Simulation summary

1. Hg3 Pb2 Se1 Te4 in No. 44: HSE06 calculated lowest direct bandgap 1.221 eV
2. WO3 in Pm-3m: PBEsol bulk elastic modulus 247 GPa [experiment: WO3 (P21/c): bulk modulus = 27 GPa]
3. Mo2 Nb1 Ti1 in No. 44, +0.8% axial strain in the [100] direction: r2SCAN calculated band-gap energy 0.00 eV
4. cubic perovskite CaSnO3 in No. 221: SCAN formation energy per atom -2.36 eV per atom
5. β-tin Si in No. 141: LAK average volume per atom 14.9 Å^3/atom [experiment: Si (Fd-3m): volume = 20.02 Å³/atom (diffraction)]
6. Hf1 Mo1 Se4 in No. 164, biaxial ε∥ = +0.75%, (0001) plane: PBE+D3(BJ) εzz (z normal to the (0001) plane) -0.306 %
7. In6P4SbAs in Cm: MACE-MPA-0+D3(BJ) (machine-learned potential) formation energy per atom -0.15 eV per atom
8. α-LiAlO2, -0.5% axial strain in the [0001] direction: RPBE strain energy 0.160 meV atom⁻¹, uniaxial stress (+ tensile, − compressive) -1.211 GPa
9. high quartz (SiO2), biaxial ε∥ = +2%, (10-10) plane: non-SCC DFTB (tight binding) strain energy 6.980 meV atom⁻¹, mean in-plane stress σ∥ (positive = tensile) 4.286 GPa
10. Mo3 S8 Ta1 in No. 187: r2SCAN+D3(BJ)-ATM calculated band-gap energy 0.00 eV
11. Ga1 Si1 Y1 in No. 189: SevenNet-l3i5 (machine-learned potential) (remark: without LO-TO splitting) highest-frequency Γ mode without LO–TO splitting 245 1/cm
12. Hf2ZrGeO8 in C2/m: PBEsol average volume per atom 10.4 Å^3/atom
13. Mo1 O8 Ti2 V1 in No. 35: PBEsol density of electronic states g(E) within roughly 0.4 eV on either side of the Fermi level 0.404 states/eV per atom, spin polarisation of the electronic states near the Fermi level 61.73 %, largest atomic spin magnetic moment 1.334 μ_B
14. In2 N1 P1 in No. 160, biaxial ε∥ = +1%, (0001) plane: PBE a 3.919 angstrom, lattice parameter c 38.34 angstrom, ρ 5.364 g/cm^3, average nearest-neighbor distance 2.321 angstrom, shortest N–neighbor distance in the first coordination shell 2.185 angstrom, distance from N to its farthest first-shell neighbor 2.338 angstrom
15. Br1 Cl1 H2 Sr2 in No. 99: PET-OMAD-S (machine-learned potential) c44 24.96 GPa, Poisson's ratio from the Hill-averaged bulk and shear moduli 0.261, longitudinal wave speed cL in a polycrystal 4.005 km/s, vt (polycrystal) 2.276 km/s, Debye temperature from elastic constants 278.1 K
16. Al1 Cl3 in No. 12, biaxial ε∥ = -1.5%, (001) plane: mBJ calculated band-gap energy 6.42 eV
17. GeSiO4 in Cmmm: GW (G0W0 from PBE) calculated band-gap energy 5.05 eV
18. C1 Ge2 Pb2 in No. 8: r2SCAN average volume per atom 24.4 Å^3/atom
19. VNbO4 in I-4m2, spins ferromagnetic: PBEsol formation energy per atom -2.52 eV per atom
20. Bi1 Ge2 Sb3 Te8 in No. 8, at 4.5 gigapascals: HSE03 calculated band-gap energy 0.00 eV
21. Sn3PbS2Se2, sheet, -0.75% biaxial strain in its plane: PBE0@PBE calculated band-gap energy 2.20 eV
22. Mg1 Se2 Zn1 in No. 160: PBEsol Voigt–Reuss–Hill shear modulus 19.96 GPa, Hill Young's modulus EH 53.43 GPa, c11 87.58 GPa, c12 40.65 GPa, c13 35.74 GPa
23. Ir1 K1 La1 O4 in No. 107, +1.5% (110) biaxial strain, out-of-plane dimension fixed: SevenNet-l3i5 (machine-learned potential) strain energy 5.499 meV atom⁻¹, mean in-plane stress σ∥ (positive = tensile) 3.969 GPa
24. rutile-type ZrO2 in No. 136, biaxial ε∥ = -2.25%, (001) plane: PBEsol strain energy 14.66 meV atom⁻¹, mean in-plane stress σ∥ (positive = tensile) -8.051 GPa
25. Ge1 Ni4 Si3 in No. 146, biaxial ε∥ = +2.4%, (0001) plane: r2SCAN a 6.513 angstrom, lattice parameter c 7.700 angstrom, ρ 6.897 g/cm^3, average nearest-neighbor distance 2.366 angstrom, shortest Ge–neighbor distance in the first coordination shell 2.375 angstrom, distance from Ge to its farthest first-shell neighbor 2.505 angstrom
26. Sr2TiSnO6 in Fm-3m, +1% biaxial strain in the (110) plane, other dimensions held: PBE strain energy 2.664 meV atom⁻¹, mean in-plane stress σ∥ (positive = tensile) 3.558 GPa
27. Al1 As4 B1 Ga2 in No. 6: PBE+D3(BJ) mh* (harmonic average over directions) 0.146 mₑ
28. C1 Si5 Sn2 in No. 35, -0.75% axial strain in the [010] direction: PBE0 (remark: doubtful: the k-points may have missed a band edge, or a crossing of bands) calculated band-gap energy 0.41 eV
29. O9 Sn1 Sr3 Zr2 in No. 65, at 12 gigapascals: PBEsol (remark: doubtful) mh* (harmonic average over directions) 1.119 mₑ
30. Co2 Hf1 in No. 227: WC (remark: doubtful: it includes the strain energy of another functional's geometry) formation energy per atom -0.41 eV per atom [experiment: formation enthalpy = -118.2 kJ/mol, or -0.4084 eV/atom (298 K, direct synthesis calorimetry)]
31. Ta2W3Mo in Cmm2: LAK density of electronic states g(E) within roughly 0.2 eV on either side of the Fermi level 0.504 states/eV per atom
32. C5 Nb1 Si4 in No. 119: PET-OMat-S (machine-learned potential) c44 45.90 GPa